{"compound": "HgZnSSe", "space_group": "P3m1", "system": "+1% biaxial strain in the (11-20) plane", "method": "PET-MAD-S 1.6 (machine-learned potential)", "volume per atom [Å³/atom]": 24.5}
{"compound": "Al₄Cu₂Ni₃Pt", "space_group": "#156", "method": "PET-OMat-S (machine-learned potential)", "volume per atom [Å³/atom]": 14.0}
{"compound": "CNZr₂", "space_group": "#166", "system": "+1% biaxial strain in the (0001) plane", "method": "PET-OMat-S (machine-learned potential)", "volume per atom [Å³/atom]": 12.8}
{"compound": "cubic lanthanum aluminate", "system": "+1% biaxial strain in the (111) plane", "method": "DFT-PBE", "volume per atom [Å³/atom]": 11.3, "observed": "unstrained LaAlO3 (Pm-3m): volume 11.08 Å³/atom (diffraction)"}